{"compound": "Sr2SnSe5", "space_group": "P2_12_12, #18", "method": "vdW-DF-cx", "a-axis length [Å]": 12.082, "lattice parameter b [Å]": 16.416, "lattice constant c [Å]": 8.531, "measured": "a = 12.028, b = 16.541, c = 8.611 Å (293 K, diffraction, on the paper's own axes)"}
{"compound": "NiB", "space_group": "Cmcm", "method": "vdW-DF-cx", "a-axis length [Å]": 2.912, "lattice parameter b [Å]": 7.334, "lattice constant c [Å]": 2.978, "measured": "a = 2.925, b = 7.396, c = 2.966 Å (diffraction, on the paper's own axes)"}